formula & space group & measured & method & volume [Å³ per atom] \\
\hline
hexagonal Pb$_3$Gd$_2$Ca$_3$ & P6$_3$/mcm & - & r²SCAN+rVV10 & 32 \\
tetragonal SnHg$_2$Se$_4$ & I$\bar{4}$ & volume 27.55 Å³/atom (diffraction) & r²SCAN+rVV10 & 28 \\
orthorhombic vanadium oxydibromide & Imm2 & - & r²SCAN+rVV10 & 21 \\
tetragonal Fe$_2$TeCl$_2$ & I$\bar{4}$m2 & - & r²SCAN+U+rVV10 & 26 \\
cubic RhMnAs & F$\bar{4}$3m & RhMnAs (P-62m): volume 15.02 Å³/atom (diffraction) & DFT-PBE & 16 \\
trigonal cadmium bromide & P$\bar{3}$m1 & - & HSEsol & 30 \\
monoclinic Mo$_2$NbRbTe$_3$ & P2$_1$/m & - & DFT-r2SCAN & 29 \\
monoclinic MnCaSrP$_2$ & Cc & - & DFT-r2SCAN & 24 \\
tetragonal FeRb$_2$Br$_5$ & I4mm & - & r²SCAN+rVV10 & 35 \\
cubic CeLiCs$_2$Br$_6$ & Fm$\bar{3}$m & - & r²SCAN+rVV10 & 35 \\
Tl2AuPTe4 & I-42m & - & r²SCAN+rVV10 & 30 \\
rhombohedral Ga$_3$O$_7$P & R3m & volume 10.98 Å³/atom (293 K, diffraction) & DFT-PBE & 11 \\